Simulation summary

1. monoclinic Ca2O8Si3 (C2/m, no. 12), cell parameters taken from Ca2Ge3O8: HSE06+BSE n_BSE(589 nm) 1.844
2. orthorhombic AuTa2 (Fmmm, no. 69): GGA-PBEsol mean density of states in a window of roughly ±0.2 eV centred on EF 0.612 states/eV per atom, mean Fermi speed 5.132 10⁵ m/s
3. tetragonal AgNi2S4V (P-42m, no. 111): MACE-MPA-0 (machine-learned potential) bulk modulus K 28 GPa
4. tetragonal In2SSb (P4/mmm, no. 123): r2SCAN meta-GGA lowest optical phonon frequency at Γ (imaginary shown as negative) -68.48 1/cm
5. L12 Au3Ni (Pm-3m, no. 221): RPA@PBEsol (remark: doubtful: it includes the strain energy of another functional's geometry) ΔEf 0.08 eV/atom
6. cubic HfMgPt2 (Fm-3m, no. 225): DFT-LDA mean atomic volume 16.3 Å³ per atom
7. tetragonal ordered PbSe0.5Te0.5 (P4/nmm, no. 129): HSE06 hybrid DFT theoretical bandgap energy 0.81 eV [measured: PbSe0.5Te0.5 (alloy, Fm-3m): band gap = 0.3 eV (300 K, optical gap)]
8. cubic BiNa2O6Ta (Fm-3m, no. 225): r2SCAN meta-GGA theoretical density 6.752 g/cc, ⟨dNN⟩ 2.153 Å, a-axis length 8.058 Å, average nearest-neighbor distance at the 12-coordinate Na site 2.849 Å